Calculated properties

Measurements on Fe3Sn (P63/mmc) find a volume of 13.98 Å³/atom (diffraction). Fe3Sn intermetallic (#225) was studied in PW91, where its volume equals 13.6 Å³/atom.

the bismuth ruthenium iron oxide BiRuFe2O6 (#146) (+3% biaxial strain in the (0001) plane, other dimensions held) was studied in GGA-PBE, where its net moment equals 0.09 μB/atom.

As measured, BP (F-43m) has a volume of 11.77 Å³/atom (diffraction). BP (#166) was studied in PET-OMat-S (machine-learned potential), where its volume equals 11.8 Å³/atom.

OsSbSe (#14) was studied in GGA-PBEsol, where its volume equals 19.7 Å³/atom.

Within PBEsol+U, cubic perovskite KNiF3 (Pm-3m) (+1.5% biaxial strain in the (001) plane, other dimensions held) (remark: not the ground state) is found to have a net moment of 0.40 μB/atom.

Within GLLB-SC, Be3Cd3S5Se (#156) (+1% uniaxial strain along [0001]) is found to have a hole mass (harmonic mean over directions) of 0.654 m_e.

Within GGA-PBEsol, ordered Zr0.25Ti0.75Si (#11) is found to have an energy of formation of -0.87 eV/atom.

ordered Hf0.25Ti0.75O2 (#3) (-2% uniaxial strain along [001]) was studied in MACE-MPA-0 (machine-learned potential), where its energy relative to the unstrained cell equals 3.267 meV/atom and its uniaxial stress, positive in tension equals -4.706 GPa.

Within GGA-PBEsol, BiO2 (P42/mnm) (+3.6% uniaxial strain along [001], other dimensions held) is found to have a density of states within about 0.2 eV of the Fermi level of 0.381 states/eV per atom, an energy relative to the unstrained cell of 14.09 meV/atom and a uniaxial stress, positive in tension of 8.430 GPa.

SnSiO4 (Pnc2) was studied in GGA-PBE, where its hole mass (harmonic mean over directions) equals 1.856 m_e, its shear modulus (Hill average) equals 41.93 GPa, its Young's modulus (Hill average) equals 111.0 GPa, its Poisson's ratio (Hill average) equals 0.323 and its longitudinal speed of sound in a polycrystal equals 5.338 km/s.

VMgAsO6 (#8) was studied in r2SCAN meta-GGA, where its volume equals 12.2 Å³/atom.

the indium telluride In2Te3 (#44) (+2% uniaxial strain along [001]) was studied in GGA-PBE, where its energy relative to the unstrained cell equals 0.792 meV/atom and its uniaxial stress, positive in tension equals 0.334 GPa.

Within GFN1-xTB (tight binding), In6As3SbP2 (P31m) (-3% uniaxial strain along [0001]) is found to have an energy relative to the unstrained cell of 5.883 meV/atom and a uniaxial stress, positive in tension of -2.152 GPa.

ordered SnS0.5Se0.5 (#166) (on the lattice of Ge2SSe) was studied in r2SCAN meta-GGA, where its mean distance to the nearest neighbour equals 2.731 Å and its mean distance from the Sn site to its 6 nearest neighbours equals 2.753 Å.

ZrPCl (P-4m2) (at 1 GPa) was studied in GGA-PBEsol, where its mean electron mass equals 0.20 m_e.

CSn9 (#82) was studied in SevenNet-l3i5 (machine-learned potential), where its lowest optical phonon at the zone centre (negative if imaginary) equals 33.91 cm⁻¹.

An isolated sheet of Pt2Ti2S4Te3Se (on the lattice of Sn2Pt2S4Te3Se) was studied in WC (remark: doubtful), where its density of states within about 0.2 eV of the Fermi level equals 0.266 states/eV per atom.

Within PBE+U, Co3Fe3B4O12 (#146) is found to have a volume of 11.4 Å³/atom.

NiZrGe2Si2 (#22) was studied in PET-OMat-S (machine-learned potential), where its volume equals 15.8 Å³/atom.

the lead ruthenium tin oxide Pb2RuSnO6 (#123) was studied in DFT-LDA, where its net moment equals 0.10 μB/atom.

Within PET-OMat-S (machine-learned potential), Zr6CN5 (#10) is found to have a lowest optical phonon at the zone centre (negative if imaginary) of 129.8 cm⁻¹.

RhPt2Pd2Au3 intermetallic (#10) was studied in GGA-PBE, where its volume equals 16.2 Å³/atom.

Within MACE-MPA-0 (machine-learned potential), Sn2GeSiO8 (Cmmm) (remark: without LO-TO splitting) is found to have a top optical phonon of 780 cm-1.

Experimentally, LiNbO3 (R3c) has a volume of 10.62 Å³/atom (diffraction). the lithium niobium oxide LiNbO3 (#99) was studied in PET-OMAD-S (machine-learned potential) (remark: doubtful: the cells may differ in a second way, such as a distortion that only some of them made, so their differences needn't come from the stated change), where its volume equals 12.5 Å³/atom.

Within GGA-PBEsol, Al3AsSb2 (I-4m2) is found to have an energy of formation of -0.20 eV/atom.

ordered Zr0.5Ti0.5O2 (#119) (-2% biaxial strain in the (001) plane) was studied in MACE-MPA-0+D3(BJ) (machine-learned potential), where its volume equals 13.0 Å³/atom.

ordered Cd0.125Zn0.875Te (#160) (+2% biaxial strain in the (0001) plane, other dimensions held) was studied in GGA-PBE, where its mean distance to the nearest neighbour equals 2.705 Å, its shortest distance from Te to its first shell of neighbours equals 2.688 Å and its longest distance from Te to its first shell of neighbours equals 2.869 Å.

PdSe2 (Pa-3) (-2.4% uniaxial strain along [110], other dimensions held) was studied in GGA-PBEsol, where its density of states within about 0.4 eV of the Fermi level equals 0.577 states/eV per atom, its energy relative to the unstrained cell equals 4.758 meV/atom and its uniaxial stress, positive in tension equals -3.318 GPa.

Experiment gives SnBi2Te4 (trigonal, R-3m) a density of 7.49 g/cm³ (calculated from lattice parameters). the tin bismuth telluride SnBi2Te4 (#119) was studied in GGA-PBE, where its density equals 6.878 g/cm³, its mean distance to the nearest neighbour equals 3.150 Å, its lattice constant a equals 6.335 Å, its lattice constant c equals 12.60 Å and its mean distance from the Sn site to its 6 nearest neighbours equals 3.164 Å.

Within GGA-PBE, ordered Hf0.5Zr0.5C (#166) (-2% biaxial strain in the (0001) plane) is found to have a lowest optical phonon at the zone centre (negative if imaginary) of 164.2 cm⁻¹.

Mg2AsI (#160) (+3% biaxial strain in the (0001) plane) was studied in PET-OMAD-S (machine-learned potential) (remark: without LO-TO splitting), where its top optical phonon equals 335 cm-1.

NiAgSn8 intermetallic (#21) was studied in RPBE, where its theoretical band gap equals 0.00 eV.